When GeSi$_{5}$Sn$_{2}$ (space group P3m1, no. 156) is calculated with HISS, the volume per atom is 23.5 Å³ per atom. We ran DFT (r2SCAN) on IrMoNb$_{2}$Ru$_{4}$ (space group P4/mmm, no. 123) and found that its volume per atom is 14.9 Å³ per atom. We ran WC on fluorite-type F$_{2}$Mg and found that its volume per atom is 10.2 Å³ per atom. In the lab, F2Mg (P42/mnm) shows a volume of 10.73 Å³/atom (diffraction). When Cu$_{2}$TaTi (space group P2/m, no. 10) is calculated with hybrid DFT (HSE06), the volume per atom is 15.0 Å³ per atom. When F$_{2}$Fe$_{2}$OSe$_{2}$Sr$_{2}$ (space group I4/mmm, no. 139) (at 4 GPa) is calculated with hybrid DFT (HSE06), the volume per atom is 16.6 Å³ per atom. When InNbPt (space group F-43m, no. 216) is calculated with SCAN, the volume per atom is 19.7 Å³ per atom. We ran optPBE-vdW on KTe (space group P6$_{3}$/mmc, no. 194) and found that its volume per atom is 42.3 Å³ per atom. Experiment gives it a volume of 42.70 Å³/atom (diffraction). When Y2SiMoO8 (space group I-4) (+1.2% biaxial strain in the (001) plane) is calculated with r2SCAN+D3(BJ)-ATM, the volume per atom is 11.7 Å³ per atom. We ran PET-OMAD-S (machine-learned potential) on MgCu2GeTe4 (space group I-42m) and found that its volume per atom is 28.0 Å³ per atom. When O$_{4}$SiZn$_{2}$-II (at 6 GPa) is calculated with DFT (r2SCAN), the volume per atom is 10.9 Å³ per atom. Measurements on O4SiZn2 (R-3) at ambient pressure find a volume of 12.46 Å³/atom (diffraction). When AlPtSr$_{2}$ (space group R3m, no. 160) (+1% [11-20] uniaxial strain) is calculated with HISS, the volume per atom is 34.5 Å³ per atom. We ran DFT (r2SCAN) on Br$_{3}$ClRb$_{4}$ (space group Pm-3m, no. 221) (+2.4% [110] uniaxial strain) and found that its volume per atom is 40.6 Å³ per atom.